Cu16Mg7ReSn8Te32 in I-42m, tetragonal by r²SCAN+rVV10 => average volume per atom 29.4 Å3/atom
BiScTe3 in R3m, (11-20) surface by the study of adsorption in HSE06+D4 (starting from r²SCAN+rVV10's structures) => CO adsorption energy (HSE06+D4) -0.84 eV
Ca3Cl2Se2 in R-3m, rhombohedral by r²SCAN+U ΔSCF, scaled to measurement => predicted lowest Ce³⁺ 4f → 5d excitation energy 2.76 eV
(100)-oriented BNb2 surface in I4/mcm, tetragonal by DFT-r2SCAN => workfunction 4.14 eV
ZnSiN2 in Pmc21, (010) surface, sites: 1 by RPA, on RPBE's structures => RPA adsorption energy of CO -0.35 eV
Ag16Cu8O32OsP7 in P1, triclinic by DFT-r2SCAN => average volume per atom 12.9 Å3/atom
(101)-oriented NbRh surface in P4/mmm, tetragonal by DFT-r2SCAN => workfunction 4.53 eV
Ag12Ba in I4/mmm, tetragonal by DFT-r2SCAN => heat of formation -0.06 eV/atom
GeSe2Sn in R3m, rhombohedral by r²SCAN+rVV10 => heat of formation -0.30 eV/atom
tungsten sulfide selenide (WSeS) in P-3m1, trigonal by r²SCAN+rVV10 => calculated minimum direct band gap 1.77 eV; vs experimental value: WSeS (alloy, P63/mmc): optical gap 1.77 eV (1 layer, micro-photoluminescence peak)
Ag3FS in R3, rhombohedral by DFT-r2SCAN => heat of formation -0.53 eV/atom
S2Sc3Si in P-3m1, trigonal by DFT-r2SCAN => average surface energy of the equilibrium crystal shape 0.72 J/m², Wulff area ratio A_{hkl}/A_total for the dominant form 99 %, flatness of the minimum-surface-energy crystal shape 1, degree of elongation of the equilibrium particle shape 1.01, sphericity of the equilibrium crystal shape 0.81, 5 nm particle formation energy -1.525 eV/atom
N24SnTa8Zn15 in P1, triclinic by HSEsol => average volume per atom 12.6 Å3/atom
IrTc in P-6m2, hexagonal by DFT-r2SCAN => shear modulus 210 GPa, elastic modulus 527 GPa
BaCdO2 in Pnma by r²SCANh => heat of formation -2.05 eV/atom
La3Si2Zn3 in Cmcm, orthorhombic by DFT-r2SCAN => average formation energy E_f for a vacancy set 1.61 eV